| compound | space group | case | theory | remark | result | measured |
|---|---|---|---|---|---|---|
| α-LiAlO2 | - | under an applied pressure of 6 GPa | PBE+D3 | - | volume per atom 8 A^3/atom | LiAlO2 (P41212) at ambient pressure: volume 10.52 Å³/atom (diffraction) |
| MgPbAl4O8 | F-43m, no. 216 | - | r²SCAN | - | volume per atom 11 A^3/atom | - |
| Al2AsP | P-4m2 | - | SevenNet-l3i5 (machine-learned potential) | - | volume per atom 22 A^3/atom | - |
| AlF3 | Pm-3m, no. 221 | -0.75% (111) biaxial strain | PBEsol | - | lowest zone-center optical phonon frequency (negative if imaginary) 208.1 1/cm; one-third of the trace of the high-frequency dielectric tensor 1.915; static refractive index n(0) averaged over directions 1.384; birefringence (ne − no) 0.003 | unstrained AlF3 (triclinic): refractive index 1.38 (at 589 nm) |
| HfWO5 | Pmc21, no. 26 | - | r²SCAN | doubtful | average electron effective mass 1.05 m_0 | - |
| Cd2ZnS2Se | Imm2, no. 44 | -0.8% (010) biaxial strain | PBE | - | calculated energy band gap 0.9 eV | - |
| AgCd2InSe4 | Cm, no. 8 | - | PBE | - | mean Cd-site bond distance (CN = 4) 2.684 Å | - |
| Al2AsSb | P3m1 | on the lattice of Ga2AsSb | r2SCANh | - | calculated energy band gap 1.5 eV | - |